{"formula": "TaIrSi", "sg": "F-43m", "case": "-0.75% biaxial strain in the (001) plane", "xc": "GW (G0W0 from HSE06)", "calculated minimum direct energy gap [eV]": 2.057}
{"formula": "Ag2ZnSnTe4", "sg": "I-4", "xc": "DFT-HSE06", "calculated minimum direct energy gap [eV]": 0.903, "mh* (harmonic average over directions) [m₀]": 0.192}
{"formula": "YNbO4", "sg": "No. 13", "case": "lattice parameters set to InNbO4 values", "xc": "evGW0@r²SCAN", "calculated minimum direct energy gap [eV]": 5.667, "observed": "unstrained YNbO4 (monoclinic fergusonite, C2/c): band gap 4.55 eV (powder, UV-vis diffuse reflectance)"}
{"formula": "KLa2NbO6", "sg": "C2/m", "case": "-2% biaxial strain in the (001) plane", "xc": "DFT-HSE06", "calculated minimum direct energy gap [eV]": 5.259, "strain energy [meV atom⁻¹]": 8.229, "half-trace of the in-plane stress tensor (compression negative) [GPa]": -4.298}
{"formula": "Li2CdI4", "sg": "No. 111", "xc": "B1WC", "calculated minimum direct energy gap [eV]": 3.568}
{"formula": "Zn5SSe4", "sg": "No. 160", "case": "(11-20) in-plane biaxial strain of +2.4%", "xc": "DFT-HSE06", "calculated minimum direct energy gap [eV]": 2.219, "observed": "ZnS0.2Se0.8 (P63mc): band gap 2.84 eV (nanostructure, UV-vis absorption edge)"}
{"formula": "Mg2AgInSe4", "sg": "No. 121", "case": "+1.5% (100) biaxial strain, out-of-plane dimension fixed", "xc": "optB86b-vdW", "calculated minimum direct energy gap [eV]": 1.052}
{"formula": "anti-Ruddlesden-Popper Ca4Sb2O", "case": "lattice parameters set to Ca4Bi2O values", "xc": "GW (G0W0 from r²SCAN)", "calculated minimum direct energy gap [eV]": 2.560}
{"formula": "SrTa2O6", "sg": "No. 162", "xc": "MS0", "calculated minimum direct energy gap [eV]": 4.787, "observed": "SrTa2O6 (orthorhombic, Pnma): band gap 4.4 eV"}
{"formula": "LaGaIn2O6", "sg": "No. 148", "xc": "DFT-HSE06", "calculated minimum direct energy gap [eV]": 4.163, "Hill-averaged shear modulus GH [GPa]": 60.78, "aggregate Young's modulus Y (VRH) [GPa]": 158.5, "c11 [GPa]": 258.7, "c12 [GPa]": 108.6, "c13 [GPa]": 69.85}
{"formula": "CsRbGaInO4", "sg": "P2/m", "xc": "DD-RSH-CAM", "calculated minimum direct energy gap [eV]": 5.106}
{"formula": "MgHgO2", "sg": "P63/mmc", "xc": "DD-RSH-CAM", "calculated minimum direct energy gap [eV]": 4.282}
{"formula": "HfSSe", "sg": "No. 62", "xc": "evGW@r²SCAN", "calculated minimum direct energy gap [eV]": 1.707}
{"formula": "SOF2", "sg": "No. 29", "xc": "r²SCAN+D3(BJ)", "calculated minimum direct energy gap [eV]": 5.626}
{"formula": "Tl2HgSiSe4", "sg": "No. 121", "case": "(100) in-plane biaxial strain of +3%", "xc": "MN12-SX", "calculated minimum direct energy gap [eV]": 1.951}
{"formula": "AgIn2GaF6", "sg": "No. 164", "xc": "DFT-HSE06", "calculated minimum direct energy gap [eV]": 3.931}
{"formula": "SnMgTe2", "sg": "P3m1", "xc": "DFT-r2SCAN", "remark": "doubtful: the gap is so narrow that the bands may be crossed or inverted", "calculated minimum direct energy gap [eV]": 0.262}
{"formula": "TiGe2O6", "sg": "No. 162", "xc": "r²SCAN+rVV10", "calculated minimum direct energy gap [eV]": 2.931}
{"formula": "Zr3S3Se2Te", "sg": "Cm", "case": "-1.5% biaxial strain in the (001) plane", "xc": "HSE06+D3(BJ)", "remark": "doubtful", "calculated minimum direct energy gap [eV]": 0.514}
{"formula": "SrYAuS3", "sg": "No. 63", "xc": "DFT-PBEsol", "calculated minimum direct energy gap [eV]": 1.518}
{"formula": "MgHgTe2", "sg": "P3m1", "case": "at 4 GPa", "xc": "HSEsol", "calculated minimum direct energy gap [eV]": 1.169}
{"formula": "Zn6SeSTe4", "sg": "No. 23", "case": "-2.4% (010) biaxial strain, out-of-plane dimension fixed", "xc": "DFT-HSE06", "calculated minimum direct energy gap [eV]": 1.419, "strain energy [meV atom⁻¹]": 12.74, "half-trace of the in-plane stress tensor (compression negative) [GPa]": -3.775}
{"formula": "Rb2AgRhH6", "sg": "No. 164", "xc": "DFT-HSE06", "calculated minimum direct energy gap [eV]": 3.395}
{"formula": "Cs2SnBrCl3I2", "sg": "Fmm2", "xc": "BEEF-vdW", "calculated minimum direct energy gap [eV]": 1.178}
{"formula": "Cs2LaBiS4", "sg": "No. 10", "case": "lattice parameters set to Cs2LaBiSe4 values", "xc": "DFT-r2SCAN", "calculated minimum direct energy gap [eV]": 2.323}
{"formula": "SrCo2P2", "sg": "P3221", "case": "on the lattice of SrIr2P2", "xc": "PBE0-1/3", "remark": "doubtful", "calculated minimum direct energy gap [eV]": 1.649}
{"formula": "ScInN2", "sg": "No. 10", "xc": "DFT-HSE06", "calculated minimum direct energy gap [eV]": 2.760}
{"formula": "Hf2Sn3S10", "sg": "No. 164", "case": "applied [11-20]–[0001] shear of +1.8%", "xc": "DFT-r2SCAN", "calculated minimum direct energy gap [eV]": 1.986}
{"formula": "PbTe", "sg": "No. 194", "case": "uniaxial [11-20] strain of -0.8%", "xc": "GAM", "calculated minimum direct energy gap [eV]": 0.413, "observed": "unstrained PbTe (rocksalt, Fm-3m): smallest direct gap 0.32 eV (300 K)"}
{"formula": "Sc2YAl2N5", "sg": "No. 160", "xc": "GW (G0W0 from r²SCAN)", "calculated minimum direct energy gap [eV]": 2.088}
{"formula": "Ge5SSe2Te2", "sg": "R3m", "xc": "HSE12s+SOC", "calculated minimum direct energy gap [eV]": 0.537}
{"formula": "chalcopyrite BeGeN2", "case": "(100) in-plane biaxial strain of +0.8%", "xc": "DSH", "calculated minimum direct energy gap [eV]": 5.108, "observed": "unstrained BeGeN2 (Pmc21): band gap 4.9 eV (powder, diffuse reflectance)"}